First-principles data

PBEsol predicts that ordered Ba0.75Sr0.25Sn2 [Pmn2_1, #31] has a maximum phonon frequency at Γ (simulation cell) of 181.9 cm-1 and a formation energy referenced to the Pnma phases of BaSn2 and SrSn2 of -4.126 meV atom⁻¹.
LDA gives HgPdAu6 [I4/mmm, #139] (remark: doubtful) an electronic DOS in a window of about ±0.2 eV centered on the Fermi energy of 0.320 states/eV per atom.
rVV10 gives Sc2Te2S [R-3m, #166] a single-crystal elastic constant C33 of 51.98 GPa, a single-crystal elastic constant C44 of 15.40 GPa, a Poisson's ratio (Voigt–Reuss–Hill average) of 0.233, a polycrystalline longitudinal sound velocity of 3.632 km/s, a polycrystalline transverse sound velocity of 2.142 km/s and a θ_D from elastic constants of 237.2 K.
PBEsol gives Pb3O4 [Pbam, #55] a V/N of 16.6 A^3/atom. When Pb3O4 (P42/mbc) is measured, the volume is 18.20 Å³/atom (293 K, diffraction).
PBEsol gives Zn4O3S [I-42m, #121] a V/N of 13.3 A^3/atom.
optPBE-vdW gives Zr3TiZn2N2 [Pm, #6] an electronic DOS in a window of about ±0.4 eV centered on the Fermi energy of 0.524 states/eV per atom and a formation energy referenced to the R-3m phases of Ti2ZnN and Zr2ZnN of 15.79 meV atom⁻¹.
PBEsol predicts that MgYPt4 [F-43m, #216] has an electronic DOS in a window of about ±0.2 eV centered on the Fermi energy of 0.436 states/eV per atom, a Voigt–Reuss–Hill shear modulus of 76.27 GPa, a VRH Young's modulus of 200.7 GPa, a single-crystal elastic constant C11 of 260.2 GPa, a single-crystal elastic constant C12 of 142.6 GPa and a single-crystal elastic constant C44 of 90.75 GPa.
HSE06 predicts that ScHfAu2 [Fm-3m] (remark: doubtful: it includes the strain energy of another functional's geometry) has an enthalpy of formation of -0.62 eV per atom.
LDA predicts that LaYSc2Ge2O10 [C2, #5] has an effective mass of electrons of 0.47 mₑ.
MACE-MPA-0 (machine-learned potential) predicts that PbSn3Se4 [Cmmm, #65] has a V/N of 28.3 A^3/atom.
LDA+SOC gives CaGeF4 [Amm2, #38] an effective mass of electrons of 0.56 mₑ.
PBEsol gives ZrPt2O6 [P-31m, #162] a static relative permittivity of 18.3.
PBEsol predicts that Sr2Cr3As2O2 [I-4m2] (-3% biaxial strain in the (001) plane, other dimensions held) has a lowest q = 0 optical phonon frequency ν_opt (minus sign if imaginary) of -55.02 cm-1.
HSE06 gives Na2AcLuS4 [P2/m, #10] (with the lattice vectors of Na2AcLuSe4) a computed minimum direct band gap of 3.639 eV.
rMGGAC predicts that Ba3S2Se [P-3m1, #164] has a harmonic average of the effective mass of holes over crystal directions of 0.720 mₑ.
PBEsol predicts that Ba2CaB2Se6 [C2/m, #12] (remark: doubtful) has an effective mass of electrons of 0.84 mₑ.
r2SCAN predicts that Hg7Se6Te [R3m, #160] (under an applied pressure of 0.5 GPa) (remark: without LO-TO splitting) has a highest-frequency Γ mode without LO–TO splitting of 177 cm-1.
r2SCAN+D3(BJ)-ATM gives Al4CO4 [Cmc2_1, #36] a lowest q = 0 optical phonon frequency ν_opt (minus sign if imaginary) of 158.1 cm-1, an average electronic part of the relative permittivity of 3.141 and a long-wavelength refractive index n_∞ averaged over polarisation directions of 1.772. Experiment gives Al4CO4 (orthorhombic) a refractive index of 2.01 (at 589 nm, greatest principal value).
GAM gives Be2CdZnO4 [P3m1, #156] (remark: without LO-TO splitting) a highest-frequency Γ mode without LO–TO splitting of 883 cm-1.
LDA gives ordered Mg0.25Zn0.75Se [Amm2, #38] a harmonic average of the effective mass of holes over crystal directions of 0.364 mₑ and a formation energy referenced to the P42/mnm phases of MgSe and ZnSe of 17.58 meV atom⁻¹.
MACE-MPA-0 (machine-learned potential) predicts that ZrScAg8 [P4/m] has a V/N of 18.4 A^3/atom.
PBEsol predicts that Cs2PtCl2Br2 [Pmm2, #25] (-3% biaxial strain parallel to (001)) has a computed energy gap of 1.84 eV.
MACE-MPA-0 (machine-learned potential) gives RbInO2 [R3m] a bulk modulus of 82 GPa.
HSE06 predicts that ordered ZnS0.8Te0.2 [R3m, #160] (under an applied pressure of 1.5 GPa) has a computed minimum direct band gap of 1.189 eV.
HSE06 gives Cu2CdGeS2Te2 [Fmm2] (on the lattice of Cu2CdSnS2Te2) a computed energy gap of 0.60 eV.
r2SCAN predicts that AlGa2N3 [Imm2] has a Voigt–Reuss–Hill shear modulus of 118.3 GPa, a VRH Young's modulus of 297.4 GPa, a Poisson's ratio (Voigt–Reuss–Hill average) of 0.257, a Vickers hardness H_V from an empirical formula of 17.87 GPa and a polycrystalline longitudinal sound velocity of 8.331 km/s.
PET-MAD-S 1.6+D3(BJ) (machine-learned potential) predicts that In3Ga3Sb4As2 [P3m1] has a lowest q = 0 optical phonon frequency ν_opt (minus sign if imaginary) of 25.32 cm-1, a mean phonon thermal conductivity κ_ph at a temperature of 300 K of 9.222 W m-1 K-1, a lattice contribution to the thermal conductivity normal to the c axis at 300 K of 10.26 W m-1 K-1, a lattice thermal conductivity κ_L along c at 300 K of 7.151 W m-1 K-1 and a directionally averaged lattice thermal conductivity at 300 K without isotope scattering of 9.303 W m-1 K-1.
r2SCAN predicts that TaIn3 [I4/mmm, #139] (remark: without LO-TO splitting) has a highest-frequency Γ mode without LO–TO splitting of 164 cm-1.
PET-OMat-S (machine-learned potential) gives Ga4C3 [R-3m] (-1.6% biaxial strain in the (0001) plane) (remark: without LO-TO splitting) a highest-frequency Γ mode without LO–TO splitting of 647 cm-1.
PBEsol predicts that YScGe2 [Amm2, #38] has a polycrystalline transverse sound velocity of 3.222 km/s and a θ_D from elastic constants of 389.2 K.
PET-MAD-S 1.6 (machine-learned potential) gives Ag2Cu2TiTe4 [I-42m, #121] (+1.5% biaxial strain parallel to (001)) a strain energy per atom of 2.057 meV atom⁻¹ and a mean biaxial stress (tension positive) of 0.813 GPa.
r2SCAN gives In2ScAlO6 [R-3, #148] a calculated density of 5.890 g/cm3, a mean nearest-neighbour distance of 1.975 Å, a cell parameter a of 5.364 Å, a unit cell dimension c of 13.49 Å and an average distance from the In site to its 3 nearest neighbors of 2.092 Å.